DFT results

BaMn4O8 (R-3m), on the lattice of CaMn4O8 by PBEsol => total magnetic moment per atom 0.77 μB per atom
WMoTe4, sheet by PBEsol => lowest optical phonon frequency at Γ (imaginary shown as negative) 74.36 1/cm
BaPbV2Se6 (P-6m2), at 6 GPa by LAK => DOS near EF (about ±0.2 eV) 0.529 states/eV per atom, spin polarisation of the electronic states near the Fermi level 86.97 %, maximum spin magnetic moment on a single atom 1.567 μ_B
iron(II) chromite (FeCr2O4) (Fd-3m), +2% uniaxial strain along [110] by PET-OMat-S (machine-learned potential) => average volume per atom 11.2 Å3/atom [experiment: unstrained FeCr2O4 (Fd-3m): volume = 10.50 Å³/atom (diffraction)]
YScInN3 (P3m1), +1.2% shear strain between [11-20] and [0001] by PET-OMat-S (machine-learned potential) => strain energy per atom 0.446 meV/atom, shear stress component 0.908 GPa
SnPbSi4Ge6 (Pm), -4.5% biaxial strain in the (010) plane by PET-OMat-S (machine-learned potential) => average volume per atom 23.3 Å3/atom
Mo2Se3Te (Imm2), +1.5% biaxial strain in the (010) plane by r2SCAN+rVV10 => electron effective mass m* 0.65 m_e
VHfSiN (R3m) by PET-MAD-S 1.6 (machine-learned potential) => heat of formation -0.87 eV per atom
copper monosulfide (CuS) (P4_2/mmc) by PBE (remark: without LO-TO splitting) => highest-frequency Γ mode without LO–TO splitting 330 1/cm [experiment: CuS (P63/mmc): highest zone-centre phonon = 475 cm⁻¹ (film, Raman spectroscopy)]
FeNi2 (Cmmm), +0.75% biaxial strain in the (100) plane by PBE => longest Fe bond length in the first coordination shell 2.550 Å, lattice strain Δd/d0 of the (100) planes -0.906 %
hafnium ditelluride (HfTe2) (P-3m1) by LDA => DOS near EF (about ±0.2 eV) 0.310 states/eV per atom, mean Fermi speed 5.643 10⁵ m/s
Ga2SeS, two-dimensional (2D) nanosheet by PBEsol+D3(BJ) (remark: doubtful) => ionisation energy 6.06 eV